Computed values

Fe$_3$Co$_2$ (C2/m), under biaxial strain of +1.2% in the (001) plane by r2SCAN → DOS near E$_F$ (about ±0.2 eV) 0.438 states/eV per atom, spin polarization P close to the Fermi level -38.68 %, largest single-site spin moment (m$_{max}$) 2.873 μB, E(ε) − E(0) 4.255 meV atom⁻¹, half-trace of the in-plane stress tensor (compression negative) 4.887 GPa
Cr$_2$V (C2/m) by r²SCAN+rVV10 → enthalpy of formation 0.1 eV per atom
Mo$_2$NbHfC$_4$ (Cmmm) by r2SCAN → enthalpy of formation -0.4 eV per atom
Rb2BaPtO4 (I-4m2), constrained to the K2BaPtO4 lattice by r²SCAN+D3(BJ)-ATM → DOS near E$_F$ (about ±0.2 eV) 1.207 states/eV per atom
AuPd$_2$La (R-3m) by SCAN (remark: doubtful: it includes the strain energy of another functional's geometry) → enthalpy of formation -0.8 eV per atom
LaCa$_4$B$_3$O$_{10}$ (Cm), pressure: 5 GPa by r2SCAN → longest center-to-vertex distance in the Ca coordination polyhedron 2.720 Å, volumetric strain -4.328 %
Be$_2$HgS$_2$Se (R3m) by PBEsol → bulk modulus B 72 GPa
NiRh$_2$MgC (P4/mmm) by HISS (remark: without LO-TO splitting) → highest Γ-point phonon frequency 465 cm^-1
Sc$_2$SbAsSe$_6$ (Pm) by LDA → hole conductivity effective mass (directional harmonic mean) 0.422 m_0
PtMn (Pmma) by PBEsol (remark: not the ground state; without LO-TO splitting) → highest Γ-point phonon frequency 237 cm^-1
AsNS2F6 (C2/m), at 1 GPa by PET-OMat-S+D3(BJ) (machine-learned potential) (remark: without LO-TO splitting) → highest Γ-point phonon frequency 1514 cm^-1
Zn$_2$MgO$_3$ (P3m1), ε$_{biax}$ = +3% in the (0001) plane, all other strains zero by optB88-vdW → calculated VBM–CBM gap 1.3 eV [experimental value: Zn2MgO3 (alloy, P63mc): band gap = 3.99 eV (film, optical transmission)]
L12 Co$_3$Ti, under biaxial strain of -1.2% in the (111) plane by r2SCAN (remark: doubtful) → V/N 11 A^3/atom [experimental value: unstrained Co3Ti (Pm-3m): volume = 11.38 Å³/atom (diffraction)]
VNbP (P-62m) by LDA (remark: doubtful: it includes the strain energy of another functional's geometry) → enthalpy of formation -1.0 eV per atom
AlCoSi (P2$_1$/m), pressure: 9 GPa by r2SCAN → DOS near E$_F$ (about ±0.2 eV) 0.439 states/eV per atom
ZnV$_3$ (Cmmm) by LDA → DOS near E$_F$ (about ±0.2 eV) 0.962 states/eV per atom, average v$_F$ 3.290 10⁵ m/s
InKH$_2$ (Cmcm) by PBEsol0 → Debye characteristic temperature from elastic data 220.7 K
zincblende GaAs (F-43m), strained +6.75% in shear between [001] and [110] by N12-SX → calculated VBM–CBM gap 1.0 eV [experimental value: unstrained GaAs (zincblende, F-43m): band gap = 1.43 eV]
NaRb2TlBr6 (R-3) by r2SCAN (remark: without LO-TO splitting) → highest Γ-point phonon frequency 163 cm^-1
Fe$_2$Sr$_2$OS$_2$Cl$_2$ (I4/mmm), -2% uniaxial strain parallel to [001] by optB86b-vdW → DOS near E$_F$ (about ±0.2 eV) 0.458 states/eV per atom, spin polarization P close to the Fermi level -61.22 %, largest single-site spin moment (m$_{max}$) 3.457 μB
Cu2InAlS3Se (P1) by PET-MAD-S 1.6 (machine-learned potential) → enthalpy of formation -0.8 eV per atom
InYO$_3$ (Pnma) by r2SCAN → mass per unit volume 6.466 g/cm^3, ⟨d$_{NN}$⟩ 2.166 Å, unit cell dimension a 5.808 Å, lattice parameter b 8.120 Å, cell length c 5.484 Å, average distance from Y to its 8 nearest neighbors 2.512 Å
AgW$_3$ (Pm-3m) by SevenNet-l3i5 (machine-learned potential) → enthalpy of formation 0.6 eV per atom
SnNbS$_2$Se$_2$ (P-3m1) by HSE06+D3(BJ) → frequency of the lowest Γ-point optical mode (negative values denote imaginary frequencies) 38.08 cm^-1